With GW (G0W0 from r2SCAN), we obtain for rutile-type CoF2 a calculated least direct gap of 5.53 eV, a calculated band gap with spin-orbit coupling of 5.44 eV, a quasiparticle weight at valence top of 0.74 and a quasiparticle weight at conduction bottom of 0.72.
With DFT-HSE06, we obtain for monoclinic Sr2PdMoO6 (C2/m) a calculated least direct gap of 2.64 eV and a calculated band gap with spin-orbit coupling of 2.46 eV.
Calculations on C37H28O4 (I-4) with r2SCAN+rVV10 yield a calculated least direct gap of 3.58 eV.
With DFT-HSE06, we obtain for monoclinic La3AsO3 (C2/m) a calculated least direct gap of 1.80 eV and a calculated band gap with spin-orbit coupling of 1.69 eV.
Calculations on orthorhombic C10H6O4N4 (Fmmm) with DFT-HSE06 yield a calculated least direct gap of 2.96 eV and a calculated band gap with spin-orbit coupling of 2.95 eV.
With DFT-HSE06, we obtain for monoclinic GaCr5S8 (Cm) a calculated least direct gap of 2.22 eV.
Calculations on orthorhombic BiCoO3 (Pnma) with DFT-HSE06 yield a calculated least direct gap of 2.04 eV and a calculated band gap with spin-orbit coupling of 1.95 eV. Measurements on BiCoO3 (tetragonal perovskite, P4mm) find a band gap of 1.7 eV (powder, soft X-ray emission and absorption).
Calculations on monoclinic RbTiSnCl6 (C2) with DFT-HSE06 yield a calculated least direct gap of 2.77 eV and a calculated band gap with spin-orbit coupling of 2.72 eV.